Simulation summary

Se5S in P1, -1% uniaxial strain along [001] by r²SCAN+D3(BJ) (remark: doubtful) => lattice parameter a 4.349 angstrom
CoTa<sub>2</sub>O<sub>6</sub> (cobalt tantalate) in C2/m, (001) in-plane biaxial strain of -0.8% by PBEsol => lattice parameter a 9.718 angstrom, lattice parameter b 3.723 angstrom, unit cell dimension c 6.531 angstrom, crystal density 8.010 g cm⁻³, average nearest-neighbor distance ⟨d<sub>NN</sub>⟩ 1.878 angstrom, minimum distance from Ta to its nearest neighbors 1.824 angstrom
β-quartz silica, at a pressure of 2 GPa by PBE => lattice parameter a 5.101 angstrom, unit cell dimension c 5.594 angstrom, crystal density 2.374 g cm⁻³, average nearest-neighbor distance ⟨d<sub>NN</sub>⟩ 1.627 angstrom, minimum distance from Si to its nearest neighbors 1.627 angstrom, longest center-to-vertex distance in the Si coordination polyhedron 1.627 angstrom [observed: SiO2 (β-quartz, P6222) at ambient pressure: density 2.53 g/cm³; SiO2 (β-quartz, P6422) at ambient pressure: a = 5, c = 5.46 Å]
Sc3In2N5 in R-3m by PBEsol => lattice parameter a 3.222 angstrom, unit cell dimension c 39.18 angstrom, crystal density 6.147 g cm⁻³, average nearest-neighbor distance ⟨d<sub>NN</sub>⟩ 2.262 angstrom
CuInSiO4 in I212121, at 3 GPa by r2SCAN => lattice parameter a 5.978 angstrom, lattice parameter b 6.972 angstrom, unit cell dimension c 7.724 angstrom, crystal density 5.581 g cm⁻³, average nearest-neighbor distance ⟨d<sub>NN</sub>⟩ 1.752 angstrom
palladium platinum nickel silicide PdPt<sub>3</sub>Ni<sub>4</sub>Si<sub>8</sub> in Pm, at a pressure of 10 GPa by PBEsol => lattice parameter a 7.751 angstrom, lattice parameter b 3.406 angstrom, unit cell dimension c 7.753 angstrom, crystal density 9.369 g cm⁻³, average nearest-neighbor distance ⟨d<sub>NN</sub>⟩ 2.301 angstrom, minimum distance from Si to its nearest neighbors 2.230 angstrom
cesium zirconium tin iodide Cs<sub>4</sub>ZrSnI<sub>12</sub> in R-3m by PBE => lattice parameter a 8.517 angstrom, unit cell dimension c 41.59 angstrom, crystal density 4.318 g cm⁻³, average nearest-neighbor distance ⟨d<sub>NN</sub>⟩ 3.196 angstrom
In4TeSe2S in R3m by PBE+D3(BJ) => lattice parameter a 4.074 angstrom, unit cell dimension c 49.82 angstrom, crystal density 5.405 g cm⁻³, average nearest-neighbor distance ⟨d<sub>NN</sub>⟩ 2.681 angstrom, minimum distance from Se to its nearest neighbors 2.667 angstrom, longest center-to-vertex distance in the Se coordination polyhedron 2.674 angstrom
CoNiGeSi in P2<sub>1</sub>, (010) in-plane biaxial strain of +1.5% by PBEsol => lattice parameter a 4.580 angstrom, lattice parameter b 4.471 angstrom, unit cell dimension c 4.592 angstrom, crystal density 7.712 g cm⁻³, average nearest-neighbor distance ⟨d<sub>NN</sub>⟩ 2.337 angstrom, minimum distance from Si to its nearest neighbors 2.307 angstrom
α-gallium nitride, at a pressure of 16 GPa by PBEsol => lattice parameter a 3.105 angstrom, unit cell dimension c 5.062 angstrom, crystal density 6.580 g cm⁻³, average nearest-neighbor distance ⟨d<sub>NN</sub>⟩ 1.899 angstrom, minimum distance from Ga to its nearest neighbors 1.899 angstrom, longest center-to-vertex distance in the Ga coordination polyhedron 1.905 angstrom [observed: GaN (P63mc) at ambient pressure: density 6.095 g/cm³; GaN (hexagonal, P63mc) at ambient pressure: a = 3.189, c = 5.182 Å (300 K)]
Ti-Ta-W-Co compound Ti<sub>2</sub>TaWCo<sub>8</sub> in P3m1 by PBE => lattice parameter a 4.728 angstrom, unit cell dimension c 7.654 angstrom, crystal density 10.45 g cm⁻³, average nearest-neighbor distance ⟨d<sub>NN</sub>⟩ 2.467 angstrom
niobium aluminum boride NbAlB<sub>4</sub> in Pmmm, (100) in-plane biaxial strain of +1.2% by PBE => lattice parameter a 3.030 angstrom, lattice parameter b 3.350 angstrom, unit cell dimension c 5.347 angstrom, crystal density 4.991 g cm⁻³, average nearest-neighbor distance ⟨d<sub>NN</sub>⟩ 1.974 angstrom, minimum distance from B to its nearest neighbors 1.736 angstrom
body-centered cubic molybdenum, at a pressure of 2 GPa by PBEsol => lattice parameter a 3.123 angstrom, crystal density 10.46 g cm⁻³, average nearest-neighbor distance ⟨d<sub>NN</sub>⟩ 2.705 angstrom, minimum distance from Mo to its nearest neighbors 2.705 angstrom, longest center-to-vertex distance in the Mo coordination polyhedron 2.705 angstrom, ΔV/V<sub>0</sub> -0.703 % [observed: Mo (Im-3m) at ambient pressure: a = 3.15 Å; Mo (bcc, Im-3m) at ambient pressure: density 10.22 g/cm³ (293 K)]
In<sub>3</sub>GaPAs<sub>3</sub> in Pmm2, uniaxial strain ∥ [100]: -0.75% by PBEsol => lattice parameter a 4.158 angstrom, lattice parameter b 4.196 angstrom, unit cell dimension c 11.93 angstrom, crystal density 5.342 g cm⁻³, average nearest-neighbor distance ⟨d<sub>NN</sub>⟩ 2.542 angstrom, minimum distance from Ga to its nearest neighbors 2.483 angstrom
Dy<sub>6</sub>MnSi<sub>2</sub>S<sub>14</sub> in P3 by PBE => lattice parameter a 9.861 angstrom, unit cell dimension c 5.676 angstrom
W3MoS2Te6 in Pm, -2.4% uniaxial strain along [100] by r²SCAN+D3(BJ) => lattice parameter a 6.106 angstrom, lattice parameter b 3.416 angstrom, unit cell dimension c 13.87 angstrom, crystal density 8.477 g cm⁻³, average nearest-neighbor distance ⟨d<sub>NN</sub>⟩ 2.581 angstrom, minimum distance from W to its nearest neighbors 2.396 angstrom
Ti-Ag-Cu-Al compound Ti<sub>2</sub>AgCu<sub>3</sub>Al<sub>2</sub> in Pm by PBE => lattice parameter a 5.194 angstrom, lattice parameter b 4.245 angstrom, unit cell dimension c 5.500 angstrom, crystal density 6.258 g cm⁻³, average nearest-neighbor distance ⟨d<sub>NN</sub>⟩ 2.555 angstrom, β angle of the conventional unit cell 101.3 deg
Pb<sub>2</sub>Si<sub>6</sub>C<sub>7</sub>Ge in P3m1 by rev-vdW-DF2 => lattice parameter a 3.219 angstrom, unit cell dimension c 24.72 angstrom, crystal density 5.538 g cm⁻³, average nearest-neighbor distance ⟨d<sub>NN</sub>⟩ 1.986 angstrom, minimum distance from C to its nearest neighbors 1.845 angstrom, longest center-to-vertex distance in the C coordination polyhedron 2.333 angstrom
tungsten vanadium carbide WVC<sub>2</sub> in Pmm2 by PBE => lattice parameter a 2.778 angstrom, lattice parameter b 2.880 angstrom, unit cell dimension c 4.981 angstrom, crystal density 10.79 g cm⁻³, average nearest-neighbor distance ⟨d<sub>NN</sub>⟩ 2.158 angstrom
FeSe (iron selenide) in P4/nmm by rev-vdW-DF2 (remark: doubtful) => lattice parameter a 3.643 angstrom, unit cell dimension c 5.472 angstrom, crystal density 6.166 g cm⁻³, average nearest-neighbor distance ⟨d<sub>NN</sub>⟩ 2.300 angstrom, minimum distance from Se to its nearest neighbors 2.300 angstrom, longest center-to-vertex distance in the Se coordination polyhedron 2.300 angstrom [observed: a = 3.775, c = 5.527 Å (295 K, powder X-ray diffraction), density 6.7 g/cm³ (300 K)]
ZrTi7N8 in P2/m by PBEsol => lattice parameter a 5.210 angstrom, lattice parameter b 3.005 angstrom, unit cell dimension c 9.982 angstrom, crystal density 5.807 g cm⁻³, average nearest-neighbor distance ⟨d<sub>NN</sub>⟩ 2.101 angstrom, β angle of the conventional unit cell 99.95 deg
scandium yttrium aluminum arsenide Sc<sub>2</sub>YAlAs<sub>4</sub> in Pmmm, at a pressure of 5 GPa by PBEsol => lattice parameter a 3.786 angstrom, lattice parameter b 5.453 angstrom, unit cell dimension c 7.548 angstrom, crystal density 5.386 g cm⁻³, average nearest-neighbor distance ⟨d<sub>NN</sub>⟩ 2.630 angstrom, mean distance between the arsenic site and the 6 closest atoms 2.693 angstrom
In<sub>4</sub>N<sub>3</sub>As in Amm2, (010) in-plane biaxial strain of +2% by PBE => lattice parameter a 3.783 angstrom, lattice parameter b 7.505 angstrom, unit cell dimension c 11.02 angstrom, crystal density 6.118 g cm⁻³, average nearest-neighbor distance ⟨d<sub>NN</sub>⟩ 2.274 angstrom, minimum distance from As to its nearest neighbors 2.544 angstrom
L12 NbRu3 in Pm-3m by PBEsol => lattice parameter a 3.851 angstrom, crystal density 11.52 g cm⁻³, average nearest-neighbor distance ⟨d<sub>NN</sub>⟩ 2.723 angstrom
ZrNb<sub>2</sub>CN<sub>2</sub> in I4/mmm, (110) in-plane biaxial strain of +1.5% by PBEsol => lattice parameter a 3.186 angstrom, unit cell dimension c 13.52 angstrom, crystal density 7.676 g cm⁻³, average nearest-neighbor distance ⟨d<sub>NN</sub>⟩ 2.202 angstrom, minimum distance from N to its nearest neighbors 2.233 angstrom, longest center-to-vertex distance in the N coordination polyhedron 2.304 angstrom
YCoGa5 in P4/mmm, at 3 GPa by PBE => lattice parameter a 4.182 angstrom, unit cell dimension c 6.764 angstrom, crystal density 6.969 g cm⁻³, average nearest-neighbor distance ⟨d<sub>NN</sub>⟩ 2.596 angstrom, minimum distance from Co to its nearest neighbors 2.452 angstrom, longest center-to-vertex distance in the Co coordination polyhedron 2.452 angstrom [observed: YCoGa5 (HoCoGa5 type, P4/mmm) at ambient pressure: a = 4.218, c = 6.805 Å]
tantalum niobium tungsten oxide Ta<sub>2</sub>NbWO<sub>8</sub> in Imm2 by PBEsol => lattice parameter a 6.953 angstrom, lattice parameter b 6.955 angstrom, unit cell dimension c 5.715 angstrom, crystal density 9.213 g cm⁻³, average nearest-neighbor distance ⟨d<sub>NN</sub>⟩ 1.993 angstrom, minimum distance from O to its nearest neighbors 1.965 angstrom
AuVF4 in Pmmn by PBE+U => lattice parameter a 8.005 angstrom, lattice parameter b 8.935 angstrom, unit cell dimension c 3.066 angstrom
Si2N2O in Cmc21 by PBE => lattice parameter a 8.966 angstrom, lattice parameter b 5.549 angstrom, unit cell dimension c 4.898 angstrom, crystal density 2.731 g cm⁻³, average nearest-neighbor distance ⟨d<sub>NN</sub>⟩ 1.677 angstrom, minimum distance from O to its nearest neighbors 1.639 angstrom [observed: a = 8.871, b = 5.491, c = 4.85 Å (diffraction, on the paper's own axes), density 2.84 g/cm³ (sinoite, calculated density)]
magnesium cadmium indium oxide MgCdIn<sub>4</sub>O<sub>8</sub> in F-43m by PBEsol => lattice parameter a 9.089 angstrom, crystal density 6.405 g cm⁻³, average nearest-neighbor distance ⟨d<sub>NN</sub>⟩ 2.134 angstrom, minimum distance from O to its nearest neighbors 2.070 angstrom, longest center-to-vertex distance in the O coordination polyhedron 2.208 angstrom
Ga<sub>3</sub>AsSb<sub>2</sub> in P3m1 by PBE => lattice parameter a 4.292 angstrom, unit cell dimension c 10.51 angstrom, crystal density 5.228 g cm⁻³, average nearest-neighbor distance ⟨d<sub>NN</sub>⟩ 2.588 angstrom
HfSSe in C2/m by PBE+D3(BJ) => lattice parameter a 13.46 angstrom, lattice parameter b 3.659 angstrom, unit cell dimension c 6.335 angstrom, crystal density 6.929 g cm⁻³, average nearest-neighbor distance ⟨d<sub>NN</sub>⟩ 2.583 angstrom, β angle of the conventional unit cell 117.1 deg